PET-OMat-S (machine-learned potential) gives NiAgCu2Al6 (P3m1) a Hill shear modulus of 51.76 GPa, an aggregate Young's modulus Y (VRH) of 133.4 GPa, an elastic constant C11 of 173.9 GPa, an elastic constant C12 of 81.62 GPa, an elastic constant C13 of 53.81 GPa and an elastic constant C33 of 221.3 GPa.

r2SCAN predicts that TiSiGe (P2/c) has a shortest Ti nearest-neighbour distance of 2.548 angstrom and a maximum first-shell bond length around titanium of 3.260 angstrom.

HSE12+SOC predicts that MgCa (Pm-3m, #221) (remark: doubtful) has an average vF of 7.696 10⁵ m/s and a ν_VRH of 0.253.

MS0 gives Na4Ga3Ge (Pmm2, #25) a D(E) averaged from about 0.2 eV below to about 0.2 eV above EF of 0.523 states/eV per atom.

HSE06 predicts that Lu2GeSe (R-3m, #166) has a bulk modulus of 70 GPa.

r2SCAN+rVV10 predicts that C9H6CrO3 (benzene chromium tricarbonyl) (P21/m, #11) (pressure: 2 GPa) has a V/N of 9.5 Å³/atom. When C9H6CrO3 (P21/m) at ambient pressure is measured, the volume is 11.10 Å³/atom (100 K, diffraction).

HSE06 predicts that Pb2Sn2MgCdS6 (C2) has a calculated energy band gap of 0.91 eV.

PET-OMat-S (machine-learned potential) gives Fe4Co2PtNi3 (Amm2) a wavenumber of the lowest-lying optical phonon at the Brillouin zone centre (negative if imaginary) of 100.6 cm^-1.

r2SCANh predicts that ScInGa2S6 (Imm2, #44) has a calculated energy band gap of 1.14 eV.

r2SCAN+D3(BJ) predicts that C4H10 (P21/c) (at 2 GPa) (remark: doubtful) has a reciprocal of the direction-averaged inverse hole effective mass of 4.367 mₑ.

PBEsol gives CaPdSn2 (Cmcm) a calculated energy band gap of 0.00 eV.

PET-OMat-S+D3(BJ) (machine-learned potential) predicts that Hf3PtS2Se6 (P2/m, #10) has a Hill shear modulus of 27.27 GPa, an aggregate Young's modulus Y (VRH) of 66.81 GPa and a ν_VRH of 0.225.

MACE-MPA-0 (machine-learned potential) gives FeCo2B (Pnma) (+1% biaxial strain in the (100) plane) a V/N of 9.6 Å³/atom.

PBEsol gives Ni3Pt2Ga (Cmmm, #65) a D(E) averaged from about 0.2 eV below to about 0.2 eV above EF of 1.149 states/eV per atom.

WC predicts that NaBrF (I4/mmm, #139) (at the lattice parameters of NaClF) has a reciprocal of the direction-averaged inverse hole effective mass of 0.963 mₑ.

PBEsol predicts that Ni9ZnSn2 (P4/mmm, #123) has a V/N of 11.9 Å³/atom.

PBEsol gives Na2CaHfTe4 (P2/m, #10) ((010) biaxial strain, ε∥ = +2%, ε⊥ = 0) (remark: doubtful: the gap is so narrow that the bands may be crossed or inverted) a calculated direct gap Eg,dir of 0.151 eV.

PBEsol gives Mg3Pd4Cd2 (P-3m1, #164) a formation energy of -0.53 eV atom⁻¹.

PET-OMAD-S (machine-learned potential) gives Ga3B3P2Sb4 (Cm, #8) a V/N of 19.7 Å³/atom.

rVV10 gives Sr2N (strontium subnitride) (R-3m, #166) (at the lattice parameters of Ca2N) a calculated energy band gap of 0.00 eV.

r2SCAN gives In4NAs2Sb (R3m, #160) a V/N of 26.6 Å³/atom.

r2SCAN gives shandite-type Co3Sn2S2 (under biaxial strain of -1.5% in the (10-10) plane) a D(E) averaged from about 0.2 eV below to about 0.2 eV above EF of 0.280 states/eV per atom, a spin polarization P close to the Fermi level of 98.21 % and a largest local magnetic moment (spin contribution) of 0.478 μB. When unstrained Co3Sn2S2 (rhombohedral shandite, R-3m) is measured, the ordered moment is 0.3 μB (for Co, earlier transport measurements as cited).

GFN1-xTB (tight binding) predicts that Si2CN4 (Aea2, #41) (under biaxial strain of -1.5% in the (010) plane) has a V/N of 14.0 Å³/atom.

HSE06 gives Na3NiO2 (P42/mnm, #136) ((001)-layered antiferromagnetic order) (remark: doubtful) a calculated energy band gap of 3.04 eV.